| crystal | space group | functional | volume [Å³/atom] | expt. |
|---|---|---|---|---|
| Cd3Li2SiAs4 | C2, #5 | r2SCAN meta-GGA | 22 | - |
| TlICl | P21/c | r²SCAN+rVV10 | 36 | - |
| TiPbS3 | P21/c, #14 | r2SCAN meta-GGA | 22 | - |
| lithium metaplumbate (Li2PbO3) | C2/m, #12 | r2SCAN meta-GGA | 11 | - |
| LiSbO3 | R3c | HSE06 hybrid DFT | 10 | LiSbO3 (Pnna): volume 10.78 Å³/atom (diffraction) |
| KZnPS4 | I222 | r²SCAN+rVV10 | 25 | - |
| YSbTe | I4/mmm | DFT (PBEsol) | 27 | - |
| BaBrO4Cl | Cm, #8 | r2SCAN meta-GGA | 19 | - |
| Tl3RbBr3Cl | Pm-3m, #221 | r2SCAN meta-GGA | 37 | - |
| ZrNiAl-type SnPdLa | - | DFT (PBE) | 24 | - |
| URh6Si4 | P-6m2 | r2SCAN meta-GGA | 14 | - |
| Bi2CsClF6 | Amm2, #38 | r²SCAN+rVV10 | 18 | - |